Computed values

Task: estimate the r2SCAN+rVV10 result for CuAl2SiTe6 in I-4.
Answer: E$_{f}$ -0.28 eV atom⁻¹

Q: What does r2SCAN give for the (211) surface of MnGa3As4 in P-43m?
A: The γ$_{surf}$ is 0.75 J m⁻².

Task: estimate the r2SCAN result for Ti$_{2}$ZrSi in Cmcm, No. 63.
Answer: crystallographic density D$_{x}$ 5.03 g/cm^3, E$_{hull}$ (compound itself excluded from the hull) 83 meV per atom, E$_{coh}$ 5.48 eV atom⁻¹ and density of states at the Fermi level 0.93 per eV per atom

Task: estimate the r2SCAN+U+rVV10 result for CoCu$_{2}$SbO$_{5}$ in P$\bar{1}$, No. 2.
Answer: E$_{f}$ -1.11 eV atom⁻¹

Q: What does r2SCAN+rVV10 give for BiSbSe$_{3}$ in P2$_{1}$/m, No. 11?
A: The modulus of elasticity in shear is 13 GPa and the Young's modulus is 33 GPa.

Task: estimate the r2SCAN result for MoMnCo2 in P3m1.
Answer: net magnetic moment μ 0.00 μB/atom

Q: What does r2SCAN+rVV10 give for Rb$_{2}$NH$_{2}$Cl in P2$_{1}$/m, No. 11?
A: The E$_{f}$ is -1.05 eV atom⁻¹.

Q: What does r2SCAN+U give for FePO$_{4}$-II?
A: The K$_{0}$ is 111 GPa.
Experiment gives it a bulk modulus of 104 GPa (high-pressure neutron powder diffraction).